Ga2Se2Te (I41md), +0.75% biaxial strain in the (001) plane | r²SCAN | E(ε) − E(0) 0.528 meV atom⁻¹ | avg. in-plane stress (+ = tension) 0.475 GPa
RuCo2CuAl4 (R-3m) | MACE-MPA-0 (machine-learned potential) | c44 65.56 GPa | Poisson's ratio (Hill) 0.304 | polycrystalline longitudinal sound velocity 6.486 km s⁻¹ | transverse sound velocity vt of the polycrystalline aggregate 3.440 km s⁻¹ | Debye temperature ΘD from the average sound velocity 493.5 K
FeCoSn (P6_3/mmc) | GGA-PBEsol | magnetic moment 1.0 Bohr magnetons per atom; vs measured: saturation moment per atom 0.8567 μB (polycrystal, 5 K, SQUID magnetometry)
Sc4SeO2 (R-3m) | SevenNet-0 (machine-learned potential) (remark: doubtful: it relaxed to a cell whose proportions differ from the given one's by over 8%) | incompressibility 183 GPa
Cu2Cr3NbS8 (R-3m) | WC | magnetic moment 0.6 Bohr magnetons per atom
Nb3VSe10 (Pm), +1% biaxial strain in the (001) plane | r2SCAN+D3(BJ) | E(ε) − E(0) 1.484 meV atom⁻¹ | avg. in-plane stress (+ = tension) 0.953 GPa
In4AlP4Sb (Imm2) | GGA-PBEsol (remark: doubtful: the gap is so narrow that the bands may be inverted) | average electron effective mass 0.05 m₀
wurtzite-stannite Cu2CdGeS4, -0.5% biaxial strain in the (010) plane | HSE | length of lattice vector a 7.698 angstrom | lattice parameter b 6.612 angstrom | lattice parameter c 6.285 angstrom | D_calc 4.572 g/cm³ | average nearest-neighbour interatomic distance 2.286 angstrom | minimum first-shell coordination distance d_min of S 2.226 angstrom; vs measured: Cu2CdGeS4 (orthorhombic wurtzite-like, Pmn21): a = 7.702, b = 6.549, c = 6.293 Å (diffraction, on the paper's own axes); unstrained Cu2CdGeS4 (orthorhombic, Pmn21): density 4.6067 g/cm³ (X-ray density)
Mn2FePtPd2 (P4mm) | mBEEF (remark: not the ground state) | magnetic moment 2.1 Bohr magnetons per atom
Ag2PdSe2 (Cmc2_1) | r²SCAN | volume per atom 21 Å^3/atom
ilmenite-type ZnGeO3, +2.25% shear strain between [0001] and [1-100] | AK13 | average electron effective mass 0.30 m₀
Rb3SbF6 (R3), -1% biaxial strain in the (0001) plane | r²SCAN | average electron effective mass 1.95 m₀
LiAgAlInS4 (I-4) | mBJ | hole effective mass (harmonic mean over directions) 2.105 m₀
Ba2PbTiO6 (Fm-3m), +2% biaxial strain in the (001) plane | GLLB-SC (remark: doubtful) | hole effective mass (harmonic mean over directions) 1.531 m₀
Zr5VC6 (C2/m) | OFR2 (remark: doubtful: it includes the strain energy of another functional's geometry) | formation energy per atom -0.9 eV per atom
SrAlO3 (Pm-3m) | SCAN | volume per atom 11 Å^3/atom
TaCr2MnO8 (Cm) | r²SCAN | magnetic moment 0.7 Bohr magnetons per atom
Mn4N (Pm-3m), -1.6% uniaxial strain along [111] | HSE | N(E) within ~0.2 eV of EF 0.510 states/eV per atom | spin polarisation near the Fermi level -82.48 % | maximum atom-resolved spin moment 4.179 μ_B; vs measured: unstrained Mn4N (perovskite type, Pm-3m): ordered moment 0.9 μB (for Mn, Mn(f) site, antiparallel to Mn(e))
Ag3AsSe3 (R3c) | GGA-PBEsol | average electron effective mass 0.38 m₀
Hg5SSeTe3 (R3m) | PET-OMAD-S (machine-learned potential) | c44 10.09 GPa | Poisson's ratio (Hill) 0.373 | polycrystalline longitudinal sound velocity 2.770 km s⁻¹ | transverse sound velocity vt of the polycrystalline aggregate 1.244 km s⁻¹ | Debye temperature ΘD from the average sound velocity 132.2 K
Pb5CdS3Te3 (P3m1) | r2SCANh | absorption edge at α = 10 μm⁻¹ 1.771 eV | reflectance R at λ = 589 nm 49.23 % | optical constant n at 589 nm 5.439 | optical extinction coefficient at a wavelength of 589 nm 1.179 | optical constant n at 193 nm 1.148 | optical extinction coefficient at a wavelength of 193 nm 1.568
SrPbZn2Cl8 (I-4) | DFT-LDA (remark: doubtful) | hole effective mass (harmonic mean over directions) 1.301 m₀
Ir2Co5 (R-3m) | PET-OMat-S (machine-learned potential) | c44 95.99 GPa | Poisson's ratio (Hill) 0.268 | polycrystalline longitudinal sound velocity 5.326 km s⁻¹ | transverse sound velocity vt of the polycrystalline aggregate 2.998 km s⁻¹ | Debye temperature ΘD from the average sound velocity 430.7 K
RbPbRhF6 (F-43m), at 6 GPa | HSE | length of lattice vector a 7.901 angstrom | D_calc 6.862 g/cm³ | average nearest-neighbour interatomic distance 2.138 angstrom | minimum first-shell coordination distance d_min of Rh 1.950 angstrom | maximum first-shell bond length around rhodium 1.950 angstrom | relative change in volume ΔV/V0 -10.17 %